{"formula": "Hf2Mn5B4", "sg": "Fmmm, no. 69", "xc": "DFT-r2SCAN", "log moment slope with log volume": 2.28, "hydrostatic bulk modulus [GPa]": 175}
{"formula": "Rb4LiAg3F12", "sg": "Im-3m, no. 229", "xc": "DFT-r2SCAN", "distance to the next valence band of its spin [eV]": 0.45}
{"formula": "LaCoIr", "sg": "C2/m", "xc": "DFT-r2SCAN", "sizes of spin moments (with spin-orbit coupling, Co) [μB]": 1.74}
{"formula": "Y2MnCo3", "sg": "P6_3/mmc, no. 194", "xc": "DFT-r2SCAN", "resistivity times mean free path along worst axis [×10⁻¹⁶ Ω m²]": 18.6, "spin polarisation of current [%]": 43}
{"formula": "Ca2Sc3Sn4", "sg": "P2_1/c, no. 14", "xc": "DFT-r2SCAN", "log moment slope with log volume": 0.42, "hydrostatic bulk modulus [GPa]": 59.7}
{"formula": "C16H14O10", "sg": "P-1, no. 2", "xc": "r²SCAN+rVV10", "shear modulus [GPa]": 8.1, "Young's modulus [GPa]": 21.4, "Poisson ratio": 0.33, "density [g/cm³]": 1.72, "hydrostatic bulk modulus [GPa]": 16.0, "universal anisotropy index": 11}
{"formula": "BiAuO2", "sg": "C2/m, no. 12", "xc": "DFT-r2SCAN", "electron effective mass [m_e]": 0.34}
{"formula": "ZrNi8Zn3", "sg": "P3m1, no. 156", "xc": "DFT-r2SCAN", "plasma frequency [eV]": 3.04, "rms Fermi velocity [×10⁵ m/s]": 2.26, "resistivity times mean free path [×10⁻¹⁶ Ω m²]": 14.2, "lowest plasma frequency [eV]": 2.63, "highest plasma frequency [eV]": 3.23, "resistivity times mean free path along best axis [×10⁻¹⁶ Ω m²]": 13.3}
{"formula": "Li3P11", "sg": "Cm, no. 8", "xc": "DFT-r2SCAN", "calculated band gap [eV]": 1.32}
{"formula": "CsRbMnF5", "sg": "Pmmm, no. 47", "xc": "r²SCAN+U", "formation energy [eV/atom]": -3.00}
{"formula": "Ni5PtZn6", "sg": "Cmmm", "xc": "DFT-r2SCAN", "unscreened plasma energy of free electrons [eV]": 6.24, "least unscreened plasma energy over polarisations [eV]": 5.31, "lowest plasmon [eV]": 12.94, "plasmonic quality −ε1/ε2 at 633 nm": 0.45, "sunlight absorbed by an opaque piece [%]": 37, "daylight through a 10 nm film [%]": 32}
{"formula": "CoPt5", "sg": "C2/m, no. 12", "xc": "DFT-r2SCAN", "magnetic moment [μB/atom]": 0.62}
{"formula": "BaCaTe2", "sg": "P63/mmc", "xc": "r²SCAN+rVV10", "bulk over shear modulus": 1.75, "longitudinal sound speed [km/s]": 3.62, "transverse sound speed [km/s]": 2.06, "mean sound speed [km/s]": 2.29, "Debye temperature [K]": 205, "minimum lattice thermal conductivity [W/(m K)]": 0.39}
{"formula": "Rh5Si2B", "sg": "Pbam, no. 55", "xc": "DFT-r2SCAN", "nearest neighbours (Rh–B) [Å]": 2.03, "nearest neighbours (Rh–Si) [Å]": 2.35}
{"formula": "Cs2NaCeCl6", "sg": "Fm-3m, no. 225", "xc": "DFT-HSE06", "calculated band gap [eV]": 4.84, "observed": "Cs2NaCeCl6 (Fm-3m): optical gap 3.52 eV (nanostructure, UV-vis absorption)"}
{"formula": "Mg(ClO4)2·2H2O", "sg": "C2/m, no. 12", "xc": "r²SCAN+rVV10", "formation energy [eV/atom]": -0.79, "observed": "formation enthalpy -291.3 kcal/mol for Mg(ClO4)2(H2O)2 (298 K)"}